Calculated properties

formula; symmetry; case; theory; remark; result; experiment
TaRu2Al; P4/mmm; -0.75% uniaxial strain along [100]; PET-OMAD-S (machine-learned potential); -; V/N 14.3 A^3/atom; -
hexagonal K₂ThF₆; P6̄2m; -; DFT (r2SCAN); -; "lattice constant a 6.561 Å; c 3.818 Å; calculated density 4.949 g/cm^3; mean nearest-neighbour (NN) spacing 2.406 Å"; a = 6.58, c = 3.82 Å (β1), density = 4910 kg/m³ (hexagonal)
tetragonal K₂HgF₄; I4/mmm; -; DFT-LDA; -; lowest ω_opt(Γ) (< 0 if imaginary) -87.13 1/cm; -
orthorhombic MgV₂O₄; Cmcm; -; DFT (PBE); doubtful; maximum atom-resolved spin moment 1.523 μ_B; MgV2O4 (tetragonally distorted spinel, I-4m2): ordered moment = 0.47 μB (for V, neutron diffraction)
tetragonal MgLa₂Ni₂; P4/mbm; biaxially strained by -1% in the (001) plane; DFT (PBEsol); -; "lattice constant a 7.415 Å; c 3.906 Å; calculated density 6.487 g/cm^3; mean nearest-neighbour (NN) spacing 2.778 Å; smallest first-neighbour distance of lanthanum 2.913 Å; distance from La to its farthest first-shell neighbor 2.949 Å"; unstrained MgLa2Ni2 (Mo2FeB2 type, P4/mbm): a = 7.645 Å
WMoO6; Fm-3m; -; DFT (r2SCAN); -; "lattice constant a 7.601 Å; calculated density 5.683 g/cm^3; mean nearest-neighbour (NN) spacing 1.897 Å; smallest first-neighbour distance of molybdenum 1.896 Å; distance from Mo to its farthest first-shell neighbor 1.896 Å"; -
tetragonal PbSb; P4/mmm; -; DFT (r2SCAN); -; V/N 31.4 A^3/atom; -
Ge4SSeTe2; Pm; -; DFT-LDA; doubtful: the gap is so narrow that the bands may be inverted; hole effective mass (harmonic mean over directions) 0.220 m_0; -
tetragonal TiCoAgAl; P4mm; biaxially strained by -3.6% in the (001) plane, cell otherwise fixed; EAM (force field); "doubtful: it relaxed to a cell whose proportions differ from the given one's by over 8%; without LO-TO splitting"; highest phonon wavenumber at q = 0 (without LO–TO splitting) 311 1/cm; -
trigonal NbTa₅C₆; P3̄m1; -; PET-OMAD-S (machine-learned potential); -; bulk modulus B 301 GPa; -
K2CuF4; C2/m; -; optB88-vdW; -; maximum atom-resolved spin moment 0.695 μ_B; -
trigonal Hf₂Zr₂S₃Se₅; P3m1; biaxially strained by +1% in the (0001) plane; PBE+D3(BJ); -; calculated Eg^dir 0.921 eV; -